Simulation summary

SiWO₅ [Pmmm], at 8 GPa / DFT (LDA) / density of states within about 0.4 eV of the Fermi level 0.346 states/eV per atom
magnesium dicarbide (MgC₂) [I4/mmm] / DFT-PBEsol / volume 12.0 Å³ per atom
Sc₂PCl₂I, two-dimensional (2D) nanosheet / rev-vdW-DF2 / ionization energy 4.88 eV
InGaSe₂ (indium gallium selenide) [Pmn2₁] / DFT-PBEsol (remark: without LO-TO splitting) / highest zone-center phonon 260 cm⁻¹
Hf-Ti-Os-Co compound Hf₃Ti₆Os₄Co [P6₃/mmc] / DFT-PBE / formation energy -0.36 eV per atom
Au-Na compound Au₂Na [Fd3̄m], -0.75% uniaxial strain along [110] / DFT-PBE / volume 20.8 Å³ per atom; vs experiment: unstrained Au2Na (Fd-3m): volume 20.16 Å³/atom (diffraction)
Li4CuFeO4 [P2/m] / DFT-PBE / magnetic moment 0.30 μB per atom
MgZnO₂ (magnesium zinc oxide) [R3̄m] / DFT-PBEsol (remark: without LO-TO splitting) / highest zone-center phonon 535 cm⁻¹
CaPbZr2O6 [Pmm2] / DFT (LDA) / density 6.300 g/cm³ / lattice constant b 8.091 Å / lattice constant c 4.255 Å / mean distance from the Ca site to its 12 nearest neighbours 2.844 Å
Ga₇N₃As₃Bi [R3m] / MACE-MPA-0 (machine-learned potential) / formation energy -0.08 eV per atom
Ruddlesden-Popper distrontium stannate [I4/mmm], -1% biaxial strain in the (100) plane / DFT-PBEsol / hole mass (harmonic mean over directions) 1.322 m_e / energy relative to the unstrained cell 2.812 meV/atom / mean in-plane stress, positive in tension -2.956 GPa
BaSi2 [P-3m1], on the lattice of CaSi2 / PBE+SOC / density of states within about 0.2 eV of the Fermi level 0.381 states/eV per atom
Au-Ni-Sn compound AuNi₂Sn [P6̄m2] / DFT-PBEsol / volume 16.1 Å³ per atom
YSc2Ga2N5 [Imm2], -0.8% uniaxial strain along [001] / PET-OMAD-S+D3(BJ) (machine-learned potential) / energy relative to the unstrained cell 0.763 meV/atom / uniaxial stress, positive in tension -2.787 GPa
zinc germanium diarsenide (ZnGeAs₂) [P4̄m2] / DFT-PBE / energy relative to the I-42d structure 26.31 meV/atom
strontium tin oxide (SrSnO₃) [P4/mbm] / DFT-PBE / volume 13.7 Å³ per atom; vs experiment: SrSnO3 (Pnma): volume 13.13 Å³/atom (diffraction)